Computed values

| crystal | symmetry | system | method | remark | result | lab value |
|---|---|---|---|---|---|---|
| L12 Pt3Ag | #221 | uniaxial [001] strain of -0.8% | HSE | - | theoretical band gap 0.00 eV | - |
| monoclinic Sc4Se3STe2 | #5 | (010) plane strained biaxially by +1% | HSE | - | theoretical smallest direct gap 1.841 eV; energy relative to the unstrained cell 2.028 meV/atom; mean in-plane stress, positive in tension 1.210 GPa | - |
| 3R-NbS2 | R3m | +1% biaxial strain in the (0001) plane | HSE06+D3(BJ) | - | theoretical band gap 0.00 eV | unstrained NbS2 (P63/mmc): band gap 0 eV (a metal, no gap) |
| BeMg2ZnSeTe3 | Amm2 | - | GGA-PBEsol | without LO-TO splitting | highest zone-center phonon frequency 451 cm-1 | - |
| W2PtNi | Pmm2 | - | MACE-MPA-0 (machine-learned potential) | - | bulk modulus 300 GPa | - |
| rhombohedral GeSn9 | #160 | +3% (0001) biaxial strain, out-of-plane dimension fixed | SevenNet-l3i5 (machine-learned potential) | without LO-TO splitting | highest zone-center phonon frequency 183 cm-1 | - |
| tetragonal In2HfZn3 | #123 | - | HSE | - | lowest optical phonon at the zone centre (negative if imaginary) 47.71 cm⁻¹ | - |
| monoclinic CsTlK2I4 | #10 | - | HISS | - | theoretical band gap 4.48 eV | - |
| Zn3SSe2 | P3m1 | - | r²SCAN | - | volume 21.7 Å³/atom | - |
| Cs2WO2S2 | C2/c | -2.25% biaxial strain in the (001) plane, other dimensions held | GGA-PBEsol | - | static dielectric constant 6.0 | - |
| tetragonal SrZnPd2Ga | #119 | - | rVV10 | - | density of states within about 0.2 eV of the Fermi level 0.434 states/eV per atom | - |
| tetragonal CaIrSn | #129 | under an applied pressure of 3 GPa | GGA-PBEsol | - | density of states within about 0.2 eV of the Fermi level 0.474 states/eV per atom | - |
| tetragonal CaMgGa3 | #119 | - | HSE12 | without LO-TO splitting | highest zone-center phonon frequency 262 cm-1 | - |
| monoclinic Ga4In | #12 | - | GGA-PBEsol | - | phonon-limited resistivity at 300 K 22.8 μΩ cm | - |
| tetragonal Sc4Zr2ZnGaC2 | #139 | - | PET-MAD-S 1.6 (machine-learned potential) | - | bulk modulus 120 GPa | - |
| NbRhNi2 | P4/mmm | - | GGA-PBEsol | - | elastic constant C13 180.0 GPa; elastic constant C33 358.5 GPa; elastic constant C44 149.5 GPa; Drude plasma energy (mean over directions) 2.943 eV; Drude plasma energy (in the basal plane) 2.967 eV; Drude plasma energy (along c) 2.894 eV | - |
| trigonal Sn2WMoSe8 | #156 | at the lattice parameters of Sn2WMoS8 | r2SCAN+rVV10 | - | lowest optical phonon at the zone centre (negative if imaginary) 17.70 cm⁻¹ | - |
| inverse Heusler Mn2NiGa | #216 | - | HSE | - | net magnetic moment 2.25 μB/atom | - |
| rhombohedral lanthanum aluminate | - | -4.5% (0001) biaxial strain, out-of-plane dimension fixed | r2SCAN+D3(BJ)-ATM | - | energy relative to the unstrained cell 78.75 meV/atom; mean in-plane stress, positive in tension -29.30 GPa | - |
| trigonal NaLiBe2Sb2 | #164 | uniaxial strain ∥ [11-20]: +3.6%, transverse dimensions constant | DD-RSH-CAM | - | theoretical smallest direct gap 1.713 eV | - |
| trigonal RbScSnBr6 | #149 | - | vdW-DF2 | doubtful: it includes the strain energy of another functional's geometry | formation energy -1.81 eV/atom | - |
| tetragonal BaCaF2Br2 | #99 | - | MS1 | - | theoretical smallest direct gap 5.260 eV | - |
| trigonal Ga3As2Sb | #157 | - | PET-OMat-S (machine-learned potential) | - | formation energy -0.24 eV/atom | - |
| tetragonal MoSnS4 | #82 | - | GGA-PBEsol | - | formation energy -0.30 eV/atom | - |
| tetragonal TaNb2Mo2Rh | #107 | under an applied pressure of 16 GPa | r²SCAN | without LO-TO splitting | highest zone-center phonon frequency 285 cm-1 | - |
| LuTaSe4 | P2/c | - | HSE | - | volume 24.5 Å³/atom | - |
| monoclinic Cs2GaScO4 | #10 | - | GGA-PBEsol | - | theoretical smallest direct gap 2.325 eV | - |
| LiCaYF6 | P3 | - | PET-MAD-S 1.6 (machine-learned potential) | - | formation energy -4.13 eV/atom | - |
| Sc2Ir | I4/mmm | - | LDA | - | volume 18.9 Å³/atom | - |
| Rh2O3(II)-type indium oxide | - | - | PBE0-1/3 | - | lowest optical phonon at the zone centre (negative if imaginary) 100.7 cm⁻¹ | - |
| tetragonal RuRh2Pt | #119 | uniaxial strain ∥ [001]: +1.5%, transverse dimensions constant | HSE | - | theoretical band gap 0.00 eV | - |
| monoclinic Sc2NbSiO7 | #8 | - | GGA-PBEsol | - | lowest optical phonon at the zone centre (negative if imaginary) 119.5 cm⁻¹ | - |